Simulation summary

With rVV10, we obtain for C8H12O4 [P-1] (at 4 GPa) (remark: without LO-TO splitting) a top zone-centre optical mode of 3450 cm-1. With PET-OMat-S (machine-learned potential), we obtain for BiAlTe [Cmc21] (remark: without LO-TO splitting) a top zone-centre optical mode of 338 cm-1. Calculations on CS2 [P42/mnm] with HSE06+D3 (remark: without LO-TO splitting) yield a top zone-centre optical mode of 1552 cm-1. Experimentally, CS2 (Cmce) has a highest zone-centre phonon of 1530 cm⁻¹ (ATR infrared). With vdW-DF3-opt2, we obtain for Bi3O4I [P4/mmm] (remark: without LO-TO splitting) a top zone-centre optical mode of 473 cm-1. With DFT-r2SCAN, we obtain for PbMnSc [P4/nmm] (remark: doubtful; without LO-TO splitting) a top zone-centre optical mode of 212 cm-1. With PET-OMAD-S (machine-learned potential), we obtain for NaAgI6 [P-1] (remark: without LO-TO splitting) a top zone-centre optical mode of 191 cm-1. Calculations on PbZnCu2S4 [I-42m] with PET-OMat-S (machine-learned potential) (remark: without LO-TO splitting) yield a top zone-centre optical mode of 298 cm-1. With SevenNet-0+D3(BJ) (machine-learned potential), we obtain for C10H6I6N2O2 [P-1] (remark: doubtful: it relaxed to a cell whose proportions differ from the given one's by over 8%; without LO-TO splitting) a top zone-centre optical mode of 3440 cm-1. Calculations on Y6AsS4 [Cmcm] with DFT-r2SCAN (remark: without LO-TO splitting) yield a top zone-centre optical mode of 324 cm-1. With PET-OMAD-S (machine-learned potential), we obtain for TiSc2Mg2 [I4/mmm] (remark: doubtful: it relaxed to a cell whose proportions differ from the given one's by over 8%; without LO-TO splitting) a top zone-centre optical mode of 234 cm-1. With r²SCAN+D3(BJ), we obtain for 1T-PtSe2 [P-3m1] (+2.25% biaxial strain in the (0001) plane) (remark: without LO-TO splitting) a top zone-centre optical mode of 221 cm-1. Calculations on Al2GaP3 [P3m1] with PBEsol+D3(BJ) (remark: without LO-TO splitting) yield a top zone-centre optical mode of 455 cm-1.